We ran SCAN on AgGeN (space group P6₃mc) and found that its density of states within about 0.2 eV of the Fermi level is 0.041 states/eV per atom. When Ru₂NbSr₃O₉ (space group Cmmm) is calculated with GGA-PBE, the magnetic moment is 0.19 μB/atom. Measurements on C (R-3m) find a volume of 8.74 Å³/atom (diffraction). We ran GFN1-xTB (tight binding) on 3R graphite (carbon) (initially C2/m) and found that its volume is 8.5 Å³/atom. We ran PET-OMat-S (machine-learned potential) on GeSi₇C₈ (space group P3m1) (remark: without LO-TO splitting) and found that its highest zone-center phonon is 900 cm-1. We ran PBE+D3(BJ) on MgSnN₂ (magnesium tin nitride) (space group P3m1) and found that its formation energy is -0.33 eV/atom. When Si₃GeN₄SeO (space group P1) (-0.75% equibiaxial strain in (100)) is calculated with PBE+D3(BJ), the calculated band gap is 3.63 eV. When a 2D form of ZrTe₂ (zirconium ditelluride) (under an in-plane biaxial strain of +0.75%) is calculated with GGA-PBEsol, the work function is 4.92 eV. We ran LDA on TiSi2C3 (space group I-4m2) (-2% biaxial strain in the (001) plane) and found that its volume is 10.7 Å³/atom.